First-principles data

Bi_S in Ag3AsS4 [I-42m] (1 of 32 replaced) was studied in hybrid DFT (HSE06), where its unit-cell parameter a equals 5.782 Å, its unit-cell parameter c equals 11.15 Å, its doped-site bond distance d_avg, averaged over the 4 nearest neighbours equals 2.839 Å and its relative change in mean atomic volume equals 0.796 %.
Within DFT (r2SCAN), LiSb3O8 [P2_1/c] is found to have a unit-cell parameter a of 5.624 Å, a unit-cell parameter b of 4.720 Å, a unit-cell parameter c of 10.30 Å and an interaxial angle β in the conventional cell of 96.44 deg. As measured, it has a = 5.602 Å (powder, X-ray diffraction, on the paper's own axes).
Within DFT (PBEsol), rock-salt ErS (remark: not the ground state) is found to have a unit-cell parameter a of 5.465 Å. When it is measured, a = 5.424 Å.
MgSc2Pd3 [P4/mmm] was studied in DFT (r2SCAN), where its unit-cell parameter a equals 3.305 Å and its unit-cell parameter c equals 9.455 Å.